Calculated properties

Task: estimate the DFT (PBE) result for InBP2 (P-4m2).
Answer: lowest optical phonon at the zone centre (negative if imaginary) 112.0 cm⁻¹

Q: What does PET-OMAD-S+D3(BJ) (machine-learned potential) give for TiPtS4 (P2/m)?
A: The lowest optical phonon at the zone centre (negative if imaginary) is -170.3 cm⁻¹.

Task: estimate the PET-MAD-S 1.6+D3(BJ) (machine-learned potential) result for TiSnS4 (P-3m1) (+1.6% biaxial strain in the (0001) plane).
Answer: lowest optical phonon at the zone centre (negative if imaginary) 33.01 cm⁻¹

Q: What does vdW-DF-C09 give for beta-GaS?
A: The lowest optical phonon at the zone centre (negative if imaginary) is 28.02 cm⁻¹.

Task: estimate the PET-OMat-S (machine-learned potential) result for LaZrGa2Pb2 (Amm2).
Answer: lowest optical phonon at the zone centre (negative if imaginary) 31.58 cm⁻¹

Task: estimate the DFT (PBEsol) result for rock-salt BaSe (Fm-3m) (+1.5% biaxial strain in the (001) plane, other dimensions held).
Answer: lowest optical phonon at the zone centre (negative if imaginary) 95.31 cm⁻¹ and mean electronic relative permittivity 5.480
Measurements on unstrained BaSe (rock-salt, Fm-3m) find an electronic permittivity of 4.9.

Q: What does PET-MAD-S 1.6+D3(BJ) (machine-learned potential) give for AlScInN3 (Imm2)?
A: The lowest optical phonon at the zone centre (negative if imaginary) is -119.3 cm⁻¹.

Q: What does WC give for α-Co (P6_3/mmc)?
A: The lowest optical phonon at the zone centre (negative if imaginary) is 163.4 cm⁻¹.

Task: estimate the r2SCAN meta-GGA result for Pb2SeTe (R-3m) (-0.5% biaxial strain in the (0001) plane).
Answer: lowest optical phonon at the zone centre (negative if imaginary) 25.35 cm⁻¹

Task: estimate the MACE-MPA-0 (machine-learned potential) result for Mg3ZnO4 (Cmmm).
Answer: lowest optical phonon at the zone centre (negative if imaginary) 143.0 cm⁻¹

Q: What does GFN1-xTB (tight binding) give for Al4P2AsSb (Cm)?
A: The lowest optical phonon at the zone centre (negative if imaginary) is 13.24 cm⁻¹.

Q: What does DFT (PBEsol) give for a two-dimensional crystal of GeBi2S2Te2 (+3.2% uniaxial strain in its plane, at right angles to a shortest lattice vector)?
A: The lowest optical phonon at the zone centre (negative if imaginary) is 36.25 cm⁻¹.

Q: What does DFT-LDA give for GeSi7 (Pmm2) (+4.5% shear strain between [100] and [010])?
A: The lowest optical phonon at the zone centre (negative if imaginary) is 108.6 cm⁻¹.

Task: estimate the DFT (PBEsol) result for CaZn3O4 (R3m).
Answer: lowest optical phonon at the zone centre (negative if imaginary) 37.54 cm⁻¹

Q: What does MACE-MPA-0 (machine-learned potential) give for Hf2Cd (I4/mmm)?
A: The lowest optical phonon at the zone centre (negative if imaginary) is 81.26 cm⁻¹.

Task: estimate the PET-OMat-S (machine-learned potential) result for Nb3AlCN3 (Pmm2).
Answer: lowest optical phonon at the zone centre (negative if imaginary) -94.16 cm⁻¹

Q: What does DFT (PBE) give for Pb2ZrTiO6 (Cm)?
A: The lowest optical phonon at the zone centre (negative if imaginary) is 29.87 cm⁻¹, the mean electronic relative permittivity is 6.261 and the long-wavelength refractive index (mean over directions) is 2.502.
In experiments on PbZr0.5Ti0.5O3 (alloy, P4mm), the refractive index is 2.54 (film, ellipsometry at 633 nm). In experiments on PbZr0.5Ti0.5O3 (perovskite, P4mm), the electronic permittivity is 5.64 (film, spectroscopic ellipsometry).

Task: estimate the PBE+D3(BJ)-ATM result for LiScS2 (R-3m) (-3% biaxial strain in the (0001) plane, other dimensions held).
Answer: lowest optical phonon at the zone centre (negative if imaginary) 219.4 cm⁻¹

Task: estimate the MACE-MPA-0 (machine-learned potential) result for Ba4HfSnZr2O12 (P4/mmm).
Answer: lowest optical phonon at the zone centre (negative if imaginary) -30.14 cm⁻¹

Task: estimate the PBE+D4 result for Mg2PCl (P-6m2) (remark: doubtful).
Answer: lowest optical phonon at the zone centre (negative if imaginary) 145.4 cm⁻¹

Q: What does DFT (PBEsol) give for CdHgS2 (P3m1)?
A: The lowest optical phonon at the zone centre (negative if imaginary) is 32.76 cm⁻¹.

Task: estimate the MACE-MPA-0 (machine-learned potential) result for SrSm (R-3m).
Answer: lowest optical phonon at the zone centre (negative if imaginary) 22.58 cm⁻¹

Q: What does PET-OMAD-S (machine-learned potential) give for SrHfO3 (P4/mbm) (-4.5% biaxial strain in the (110) plane)?
A: The lowest optical phonon at the zone centre (negative if imaginary) is -143.3 cm⁻¹.

Task: estimate the DFT (PBE) result for a two-dimensional crystal of Sn2GeSe6 (+1.5% biaxial strain in its plane).
Answer: lowest optical phonon at the zone centre (negative if imaginary) 56.99 cm⁻¹